BaSrTi2O6 [Amm2], +1.5% uniaxial strain along [010] | PET-OMAD-S (machine-learned potential) | strain energy per atom 1.845 meV/atom | uniaxial stress (tension positive) 3.230 GPa
wurtzite HgS, initial structure: wurtzite | PET-OMat-S (machine-learned potential) | formation energy from the elements -0.12 eV/atom [experiment: HgS (P3121): formation enthalpy -58.2 kJ/mol (298 K, red form)]
ordered Sc0.75In0.25N [C2/m, no. 12], biaxial ε∥ = -1.5%, (001) plane | DFT (LDA) | electron effective mass m* 0.43 mₑ
gaspéite (NiCO3) | DFT (PBEsol) | calculated band gap 1.48 eV
D022 VNi3 [I4/mmm, no. 139] | DFT (PBE) (remark: doubtful: it includes the strain energy of another functional's geometry) | formation energy from the elements -0.23 eV/atom
Ti5Nb2N7 [C2/m, no. 12], 48% unlike-species pairs, C2/m ordering | DFT (PBE) | DOS within ~0.4 eV of EF 0.442 states/eV per atom
KSbS2 [R-3m, no. 166] | GW (G0W0@PBE) | calculated band gap 1.56 eV [experiment: KSbS2 (C2/c): band gap 1.67 eV (polycrystal, 300 K, database entry flagged as not calculated)]
In4Ga2PAs5 [C2, no. 5] | SevenNet-0 (machine-learned potential) | frequency of the lowest Γ-point optical mode (negative values denote imaginary frequencies) 52.86 cm^-1
FeTe [P63/mmc, no. 194] | RPBE (remark: not the ground state) | formation energy from the elements 0.18 eV/atom
HfSnO4 [Cmmm, no. 65], +2.4% axial strain in the [100] direction | PET-OMAD-S (machine-learned potential) | strain energy per atom 6.984 meV/atom | uniaxial stress (tension positive) 7.425 GPa
W2MoSi6 [Fmmm, no. 69] | DFT (PBE) | atomic volume 13.7 Å^3/atom
MnSe2O6 [P21/c, no. 14], -1.5% axial strain in the [001] direction | DFT (PBEsol) | atomic volume 13.6 Å^3/atom
ordered Si0.5Ge0.5 [R3m, no. 160], +1% equibiaxial strain in (0001), other strain components zero | DFT (PBE) | strain energy per atom 2.557 meV/atom | mean in-plane stress σ∥ (positive = tensile) 1.843 GPa
Mg2CdZnSe4 [Pm], +2% uniaxial strain along [100] | revPBE | strain energy per atom 2.201 meV/atom | uniaxial stress (tension positive) 1.271 GPa
LiLa2FeO6 [R-3], +1.2% biaxial strain in the (0001) plane | DFT (r2SCAN) | strain component in the direction normal to (0001) -0.733 %
Fe2Pt3Ni3 [P4mm, no. 99], +2% equibiaxial strain in (001), other strain components zero | DFT (PBE) | net magnetic moment μ 1.18 μ_B/atom
Pb2ZrTiO6 [Amm2, no. 38] | SevenNet-l3i5 (machine-learned potential) | atomic volume 14.5 Å^3/atom
Ga3BIn [Pm-3m, no. 221] | MACE-MPA-0 (machine-learned potential) | formation energy from the elements 0.32 eV/atom
ScAlN2 [P4/mmm] | DFT (PBE) (remark: without LO-TO splitting) | top zone-centre optical mode 616 cm^-1
Fe2CoNi [Fm-3m] | SevenNet-l3i5 (machine-learned potential) | GH 51.08 GPa | Young's modulus (Voigt–Reuss–Hill average) 141.9 GPa | elastic tensor component C11 214.2 GPa | elastic tensor component C12 212.0 GPa | elastic tensor component C44 165.1 GPa | VRH Poisson's ratio 0.389
Sc2Ge2Te5 [P-3m1, no. 164], +1% axial strain in the [1-100] direction | rev-vdW-DF2 | average transverse strain -0.244 %
Na4SnO4 [P-1, no. 2], -1.5% axial strain in the [001] direction | DFT (PBEsol) | d_max from Na to its first coordination shell 2.608 angstrom | average transverse strain 0.470 %
Sc3GaAl2N6 [Amm2] | DFT (PBEsol) | calculated smallest direct gap 1.750 eV
FeRu [Pm-3m, no. 221], biaxial ε∥ = -1%, (001) plane | DFT (PBEsol) | DOS within ~0.4 eV of EF 0.951 states/eV per atom | maximum spin magnetic moment on a single atom 2.436 Bohr magnetons | strain energy per atom -0.402 meV/atom
CdHgS2 [P-4m2] | RPBE | atomic volume 27.6 Å^3/atom
Mg2GeSnO6 [Cc, no. 9] | AM05 | electron effective mass m* 0.36 mₑ
Co3In2P2 [R-3m, no. 166] | DFT (r2SCAN) | DOS within ~0.2 eV of EF 0.855 states/eV per atom
In3GaTe2Se2 [F222] | WC | formation energy from the elements -0.29 eV/atom
In2NP [P-4m2, no. 115] | DFT (PBEsol) | bulk modulus 91 GPa
ScNiSb [F-43m, no. 216], with the lattice vectors of LuNiSb | hybrid DFT (HSE06) | maximum spin magnetic moment on a single atom 0.000 Bohr magnetons
Ti3NbN4 [Pm-3m, no. 221] | DFT (PBEsol) | frequency of the lowest Γ-point optical mode (negative values denote imaginary frequencies) 198.2 cm^-1
ordered AlSb0.5As0.5 [P-4m2, no. 115], with the lattice vectors of Ga2SbAs | PBE0 | calculated smallest direct gap 1.971 eV